DFT results

When antifluorite dipotassium selenide is calculated with PET-OMAD-S (machine-learned potential) (remark: without LO-TO splitting), the maximum zone-center phonon frequency (no LO-TO splitting) is 119 1/cm.
Experiment gives unstrained BN (hexagonal, P63/mmc) a highest zone-centre phonon of 1370 cm⁻¹ (Lorentz oscillator parameters from literature infrared data). We ran PBEsol on w-BN (space group P63mc) (+1% biaxial strain in the (10-10) plane) (remark: without LO-TO splitting) and found that its maximum zone-center phonon frequency (no LO-TO splitting) is 1104 1/cm.
In the lab, ZnGeN2 (Pna21) shows a highest zone-centre phonon of 785.9 cm⁻¹ (single crystal, polarized micro-Raman). When zinc germanium dinitride (space group #166) is calculated with PET-MAD-S 1.6+D3(BJ) (machine-learned potential) (remark: without LO-TO splitting), the maximum zone-center phonon frequency (no LO-TO splitting) is 683 1/cm.
We ran r²SCAN on hexagonal WC (space group P-6m2) (+1.5% biaxial strain in the (10-10) plane) (remark: without LO-TO splitting) and found that its maximum zone-center phonon frequency (no LO-TO splitting) is 604 1/cm.
When Zr₂Ag (space group #139) (+1.5% biaxial strain in the (001) plane) is calculated with PBEsol (remark: without LO-TO splitting), the maximum zone-center phonon frequency (no LO-TO splitting) is 203 1/cm.
When LuInO₃ (space group #167) is calculated with PBEsol (remark: without LO-TO splitting), the maximum zone-center phonon frequency (no LO-TO splitting) is 599 1/cm.
We ran PBEsol on NaTl-type NaIn (+1.2% biaxial strain in the (001) plane) (remark: without LO-TO splitting) and found that its maximum zone-center phonon frequency (no LO-TO splitting) is 172 1/cm.
We ran SevenNet-l3i5 (machine-learned potential) on Hf₂AlNbN₄ (space group #119) (remark: without LO-TO splitting) and found that its maximum zone-center phonon frequency (no LO-TO splitting) is 554 1/cm.
When Mo₃Al (space group #221) is calculated with PBE (remark: without LO-TO splitting), the maximum zone-center phonon frequency (no LO-TO splitting) is 328 1/cm.
We ran PBEsol on fluorite-type platinum dialuminide (space group #225) (at 3 GPa) (remark: without LO-TO splitting) and found that its maximum zone-center phonon frequency (no LO-TO splitting) is 309 1/cm.
When HfNbC₂ (space group #164) is calculated with PBEsol (remark: without LO-TO splitting), the maximum zone-center phonon frequency (no LO-TO splitting) is 638 1/cm.
We ran LDA on IrCuAl2 (space group P-6m2) (remark: without LO-TO splitting) and found that its maximum zone-center phonon frequency (no LO-TO splitting) is 359 1/cm.
Experimentally, MgF2 (P42/mnm) has a highest zone-centre phonon of 511.2 cm⁻¹ (rutile, single crystal, 300 K, Raman spectroscopy). We ran PBEsol on rutile magnesium difluoride (remark: without LO-TO splitting) and found that its maximum zone-center phonon frequency (no LO-TO splitting) is 505 1/cm.
When Ga₂YN₃ (space group #119) is calculated with PBEsol (remark: without LO-TO splitting), the maximum zone-center phonon frequency (no LO-TO splitting) is 646 1/cm.
When SrSn2Si2 (space group P-3m1) is calculated with r²SCAN (remark: without LO-TO splitting), the maximum zone-center phonon frequency (no LO-TO splitting) is 282 1/cm.
When CuInTe2 (space group I-42d) (at 1.5 GPa) is calculated with PBEsol (remark: without LO-TO splitting), the maximum zone-center phonon frequency (no LO-TO splitting) is 192 1/cm.